First-principles data

With a Pourbaix diagram (r²SCAN+U, with tabulated energies of ions and oxides), we obtain for MnSn2O6 [P4_2/mnm] a maximum percentage of non-O, non-H atoms lost to dissolution or gas evolution at pH 0 from 1.23 to 1.8 V of 33 %, a volume of oxygen-bearing solid products relative to the original volume at the maximum Pourbaix decomposition energy (pH 0, 1.23 to 1.8 V) of 0.7 and a maximum Pourbaix decomposition energy at pH 0 from 1.23 to 1.8 V of 0.11 eV per atom.
With a Pourbaix diagram (r²SCAN+rVV10, with tabulated energies of ions and oxides), we obtain for MnSnO4 [I4_1md] a maximum percentage of non-O, non-H atoms lost to dissolution or gas evolution at pH 0 from 1.23 to 1.8 V of 50 %, a volume of oxygen-bearing solid products relative to the original volume at the maximum Pourbaix decomposition energy (pH 0, 1.23 to 1.8 V) of 0.6 and a maximum Pourbaix decomposition energy at pH 0 from 1.23 to 1.8 V of 0.18 eV per atom.